Calculated properties

tetragonal MoMgSr$_{2}$O$_{6}$ (I4/m, No. 87), -2.4% uniaxial strain along [100] by PBEsol → calculated band gap 2.30 eV; vs experimental value: unstrained MoMgSr2O6 (I4/m): band gap = 2.7 eV (powder, diffuse reflectance)
InCuH2O2 (P-4m2) by BLYP → calculated band gap 0.00 eV
monoclinic Sn$_{2}$GeSi$_{3}$N$_{8}$ (Pm, No. 6), +1.5% shear strain between [010] and [100] by HSE06@PBE → calculated band gap 3.17 eV
SiP, 2D sheet by PBE → calculated band gap 1.85 eV
hexagonal BSb (P6$_{3}$/mmc, No. 194), at 3 GPa by rev-vdW-DF2 → calculated band gap 0.00 eV
triclinic SnGeSi$_{2}$O$_{8}$ (P1, No. 1), -0.75% uniaxial strain along [001] by PBEsol → calculated band gap 3.43 eV
orthorhombic NbAlO$_{4}$ (Cmmm, No. 65), +3% uniaxial strain along [001] by GW (G0W0 from PBE) → calculated band gap 3.16 eV
cubic TiSrO$_{3}$ by GW (G0W0 from LDA) → calculated band gap 3.47 eV; vs experimental value: band gap = 3.2 eV (bulk)
ZrOSe (P-4m2) by PBE (remark: doubtful: it relaxed to a cell whose proportions differ from the given one's by over 8%) → calculated band gap 0.95 eV
tetragonal AlPO$_{4}$ (I$\bar{4}$, No. 82), -2.25% biaxial strain in the (001) plane by GW (G0W0 from PBE) → calculated band gap 9.07 eV; vs experimental value: unstrained AlPO4 (phase not stated): optical gap = 8.1 eV
rhombohedral Ni$_{2}$H (R$\bar{3}$m, No. 166), +0.5% uniaxial strain along [0001] by LDA → calculated band gap 0.00 eV
tetragonal In$_{2}$PAs (P$\bar{4}$m2, No. 115) by r2SCAN → calculated band gap 0.52 eV
rhombohedral AlRuTi$_{5}$C$_{3}$ (R3m, No. 160), +1% uniaxial strain along [0001] by PBE → calculated band gap 0.00 eV
α-FeSi$_{2}$ by LAK → calculated band gap 0.00 eV; vs experimental value: FeSi2 (orthorhombic β, Cmce): band gap = 0.85 eV (298 K, direct)
monoclinic VMn$_{2}$BiO$_{7}$ (Cm, No. 8), -1% biaxial strain in the (001) plane by PBE → calculated band gap 0.69 eV
MoS$_{2}$, 2D sheet by HSE06 → calculated band gap 2.31 eV
tetragonal ZrHfN$_{2}$F$_{2}$ (P$\bar{4}$m2, No. 115) by HSE06 → calculated band gap 4.88 eV
cubic LaMgKTeO$_{6}$ (F$\bar{4}$3m, No. 216) by PBE0@PBE → calculated band gap 4.81 eV
orthorhombic TaTiO$_{4}$ (Pmn2$_{1}$, No. 31), -2% biaxial strain in the (100) plane by PBE → calculated band gap 0.00 eV
Li3VO4 (Pnma), +3% uniaxial strain along [001], other dimensions held by r2SCAN → calculated band gap 4.25 eV; vs experimental value: unstrained Li3VO4 (Pmn21): optical gap = 3.87 eV (single crystal, UV-visible transmission edge)
orthorhombic MgNa$_{2}$Se$_{2}$ (Ibam, No. 72), +2.4% uniaxial strain along [001], other dimensions held by PBE0 → calculated band gap 3.74 eV
monoclinic B$_{12}$GeC$_{2}$ (Cm, No. 8), +2.4% uniaxial strain along [001] by PBEsol → calculated band gap 1.88 eV
BaSc2NbO6 (R32), on the lattice of SrSc2NbO6 by PBE → calculated band gap 0.00 eV
hexagonal TiZrGe$_{2}$ (P$\bar{6}$m2, No. 187), started as P-6m2 by vdW-DF-cx → calculated band gap 0.00 eV